Computed values

compound	space group	system	method	remark	result	measured
Ru3Mo3P2	Pm	-	DFT (LDA)	-	heat of formation -0.2 eV per atom	-
PtMnSb	I-4m2	-	MACE-MPA-0 (machine-learned potential)	not the ground state; doubtful	θD from the mean sound velocity 230.5 K	-
NbY3O7	Cmmm	-	DFT (PBE)	-	heat of formation -3.3 eV per atom	-
GeSn6C	Pm	-	DFT (PBEsol)	-	D_calc 5.971 g cm⁻³; mean nearest-neighbour distance 2.431 Å; unit-cell edge length a 7.117 Å; cell length b 4.263 Å; unit cell dimension c 7.305 Å; lattice angle β of the conventional cell 90.37 °	-
ordered W0.5Mo0.5N	Amm2	-	PET-OMAD-S (machine-learned potential)	-	average volume per atom 10 Å3/atom	-
PbPtBa	P-6m2	-	DFT (PBEsol)	without LO-TO splitting	top zone-centre optical mode 132 cm^-1	-
Cu3LiO8	Amm2	-	MACE-MPA-0 (machine-learned potential)	-	average volume per atom 11 Å3/atom	-
Ni5S8	C2/m	-	PET-OMat-S (machine-learned potential)	without LO-TO splitting	top zone-centre optical mode 359 cm^-1	-
AlGaInP3	Imm2	biaxial ε∥ = +3%, (001) plane	PET-OMAD-S (machine-learned potential)	-	strain-induced change in total energy 12.36 meV atom⁻¹; average in-plane stress (σxx + σyy)/2 (tensile > 0) 2.924 GPa	-
OsCoCa2O6 double perovskite	-	-	PBE+U	-	net magnetization 0.1 μB per atom	saturation moment per atom 0.177 μB (powder, 5 K, SQUID hysteresis loop to 5 T)
Ti3W9Al4	C2	+1.6% biaxial strain in the (001) plane, other dimensions held	DFT (PBE)	-	mean nearest-neighbour distance 2.585 Å; shortest Ti–X distance (X in the first shell) 2.465 Å; first-shell Ti bond distance (max.) 3.208 Å	-
WTaS2Se2	P-6m2	-	PBE+D3(BJ)	-	average volume per atom 19 Å3/atom	-